Simulation summary

1. PrMnGeO5 (P-1): PBE+U unit cell dimension a 5.724 angstrom, length of lattice vector b 5.816 angstrom, lattice constant c 7.050 angstrom
2. CuCo7 (P4/mmm): r2SCAN meta-GGA (remark: doubtful: it includes the strain energy of another functional's geometry) formation energy per atom 0.02 eV atom⁻¹
3. BrIn2P (P-6m2): rev-vdW-DF2 (remark: doubtful) me* 0.51 m₀
4. Nb5W3 (Cmm2): PET-OMat-S (machine-learned potential) Voigt–Reuss–Hill shear modulus 49.01 GPa, isotropic Young's modulus in the Voigt–Reuss–Hill (VRH) scheme 136.3 GPa, Voigt-Reuss-Hill Poisson ratio ν_VRH 0.390, longitudinal sound speed in the polycrystalline material 4.742 km/s, polycrystalline transverse sound velocity 2.012 km/s, elastic-constant Debye temperature TD 261.2 K
5. MnN2Sn (P3m1), -1.5% (0001) biaxial strain: rev-vdW-DF2 out-of-plane strain ε⊥ for the (0001) orientation 0.402 %
6. GaInSe2 (P63mc): HSE06@PBE calculated bandgap 1.06 eV
7. C2PtRb2 (P-3m1): CHGNet 0.3.0 (machine-learned potential) (remark: without LO-TO splitting) highest optical phonon frequency at Γ 1700 cm⁻¹ [experimental value: highest zone-centre phonon = 1833 cm⁻¹ (powder, Raman)]
8. AlCu2Ni (F-43m), at p = 10 GPa: GGA-PBEsol V/N 11.1 A^3/atom
9. lead(II) bromide (Cmce), +3% (001) biaxial strain: rev-vdW-DF2 V/N 37.1 A^3/atom [experimental value: unstrained PbBr2 (Pnma): volume = 30.34 Å³/atom (diffraction)]
10. bismuth telluride (R-3m): PBE+D3(BJ) calculated minimum vertical band gap 0.250 eV [experimental value: smallest direct gap = 0.18 eV]
11. Ge2O8SiSn (Pmmm), +0.75% (001) biaxial strain: rigid-ion Morse (force field) strain energy per atom 2.285 meV/atom, mean in-plane stress σ∥ (positive = tensile) 4.918 GPa
12. chalcopyrite magnesium silicon nitride: SevenNet-l3i5 (machine-learned potential) V/N 10.8 A^3/atom
13. SnTe4Ti, 2D sheet: GGA-PBEsol WF 5.09 eV
14. Al10Co3PtRh (Pm), +2.25% (001) biaxial strain: GGA-PBEsol DOS near EF (about ±0.4 eV) 0.432 states/eV per atom, strain energy per atom 11.20 meV/atom, mean in-plane stress σ∥ (positive = tensile) 4.945 GPa
15. Mo2Te8TiW (Pm): rev-vdW-DF2 V/N 26.4 A^3/atom
16. Nb3W (R-3m): PET-OMAD-S (machine-learned potential) Voigt–Reuss–Hill shear modulus 36.98 GPa, isotropic Young's modulus in the Voigt–Reuss–Hill (VRH) scheme 103.7 GPa, elastic stiffness coefficient c11 223.9 GPa, elastic stiffness coefficient c12 153.9 GPa, elastic stiffness coefficient c13 154.9 GPa, elastic stiffness coefficient c33 223.2 GPa
17. WNbTe4, sheet, +2% biaxial strain in its plane: rSCAN WF 5.10 eV
18. Ge3Ta5 (I4/mcm), +1.5% (001) biaxial strain: GGA-PBEsol V/N 16.7 A^3/atom
19. CuPt-ordered InGaP2 (R3m), +1.5% biaxial strain in the (0001) plane: GGA-PBEsol harmonic mean of the directional hole effective masses 0.163 m₀, strain energy per atom 4.714 meV/atom, mean in-plane stress σ∥ (positive = tensile) 2.227 GPa
20. tetragonal CuMnAs (P4/nmm), -3% biaxial strain in the (001) plane: GGA-PBE unit cell dimension a 3.573 angstrom, lattice constant c 6.556 angstrom, density 7.673 g/cc, average nearest-neighbor distance 2.454 angstrom, shortest Mn–neighbor distance in the first coordination shell 2.417 angstrom, maximum distance from Mn to its first-shell neighbors 2.930 angstrom [experimental value: CuMnAs (P4/nmm): a = 3.82, c = 6.318 Å (film, X-ray diffraction)]
21. Ge2SbTe5V (P3m1): r2SCAN meta-GGA magnetic moment 0.24 μ_B/atom
22. NbO6Pb2Ti (P4/mmm): MACE-MPA-0 (machine-learned potential) V/N 13.3 A^3/atom
23. Ni2O2Se (I41md), at p = 4.5 GPa: rSCAN DOS near EF (about ±0.2 eV) 0.618 states/eV per atom, spin polarization ratio near the Fermi energy 37.58 %, max. atomic spin moment ms 1.007 Bohr magnetons
24. NbO4Ta (P21/c), +1.2% (100) biaxial strain: r2SCAN meta-GGA DOS near EF (about ±0.4 eV) 0.391 states/eV per atom, strain energy per atom 4.214 meV/atom, mean in-plane stress σ∥ (positive = tensile) 5.015 GPa
25. HfSSe (P3m1): optB88-vdW formation energy per atom -1.63 eV atom⁻¹
26. Hf4Zn3 (P6/mmm): PET-OMat-S (machine-learned potential) V/N 18.4 A^3/atom
27. MoO6W, 2D sheet: GGA-PBE (remark: doubtful) IP 8.73 eV
28. zinc metasilicate (Ibam), C2/c starting geometry: GGA-PBEsol density 3.351 g/cc, average nearest-neighbor distance 1.689 angstrom, unit cell dimension a 9.351 angstrom, length of lattice vector b 10.91 angstrom, lattice constant c 5.497 angstrom, minimum distance from Zn to any other atom 1.937 angstrom [experimental value: ZnSiO3 (amorphous): density = 3.86 g/cm³ (glass)]
29. AgBr2F2Sb (P4mm): DFT-LDA (remark: doubtful: it relaxed to a cell whose proportions differ from the given one's by over 8%) calculated bandgap 0.00 eV
30. LiMgAs (P4/nmm), on the lattice of LiMgSb: GGA-PBEsol Voigt–Reuss–Hill shear modulus 9.56 GPa, isotropic Young's modulus in the Voigt–Reuss–Hill (VRH) scheme 24.61 GPa, elastic stiffness coefficient c11 54.25 GPa, elastic stiffness coefficient c12 -3.06 GPa, elastic stiffness coefficient c13 3.54 GPa, elastic stiffness coefficient c33 57.19 GPa
31. rocksalt manganese telluride: PET-OMat-S (machine-learned potential) (remark: not the ground state) compression modulus 48 GPa [experimental value: MnTe (P63/mmc): bulk modulus = 54 GPa]
32. Ta3SbO10 (Pmm2), +1.2% uniaxial strain along [001]: PET-OMAD-S (machine-learned potential) strain energy per atom 1.559 meV/atom, axial stress under uniaxial loading (tensile positive) 3.006 GPa